Calculated properties

[rev-vdW-DF2] ordered W0.25Mo0.75S2 (space group Imm2, no. 44), uniaxial strain ε = -1% along [001]: volume per atom = 17.8 Å³ per atom
[PET-MAD-S 1.6 (machine-learned potential)] ScGaP2 (space group R-3m, no. 166): volume per atom = 18.0 Å³ per atom
[DFT (LDA)] CuGaBr4 (space group C2/m, no. 12), uniaxial strain ε = -1% along [010]: volume per atom = 22.5 Å³ per atom
[MACE-MPA-0 (machine-learned potential)] LaLuSc2O6 (space group P-3m1, no. 164): volume per atom = 14.2 Å³ per atom
[PBE+D3] BiSb3Se4Te2 (space group Pm, no. 6), under biaxial strain of +2.4% in the (001) plane: volume per atom = 29.9 Å³ per atom
[DFT-PBEsol] ordered Ba0.5Sr0.5MoO3 (space group P4/mmm, no. 123), under biaxial strain of -2.4% in the (001) plane: volume per atom = 12.2 Å³ per atom
[MEAM (force field)] Co2Pd (space group P-3m1), -1.5% biaxial strain in the (0001) plane: volume per atom = 12.2 Å³ per atom
[PET-OMat-S (machine-learned potential)] Y2MnFeO6 (space group Fm-3m, no. 225): volume per atom = 11.0 Å³ per atom
[DFT-PBEsol] ordered PbZr0.5Ti0.5O3 (space group P4mm, no. 99), under biaxial strain of -3.6% in the (110) plane: volume per atom = 12.9 Å³ per atom
[DFT-PBEsol] YSc4GaN6 (space group Cmmm), -1.6% biaxial strain in the (010) plane: volume per atom = 11.3 Å³ per atom
[PET-MAD-S 1.6 (machine-learned potential)] KBr2Cl (space group P4/mmm): volume per atom = 39.7 Å³ per atom
[MACE-MPA-0 (machine-learned potential)] Na2SO (space group P31m, no. 157), under biaxial strain of -1% in the (0001) plane: volume per atom = 17.7 Å³ per atom
[DFT-PBEsol] La2RuScO6 (space group I4/m, no. 87): volume per atom = 12.4 Å³ per atom
[DFT (LDA)] ordered TiSi0.5Ge0.5 (space group P-6m2, no. 187), under biaxial strain of +2% in the (11-20) plane: volume per atom = 16.6 Å³ per atom
[DFT (LDA)] galena (lead(II) sulfide) (space group Fm-3m, no. 225): volume per atom = 24.9 Å³ per atom; vs observed: volume = 26.15 Å³/atom (diffraction)
[MACE-MPA-0+D3(BJ) (machine-learned potential)] M'-yttrium tantalate: volume per atom = 12.4 Å³ per atom; vs observed: volume = 12.22 Å³/atom (diffraction)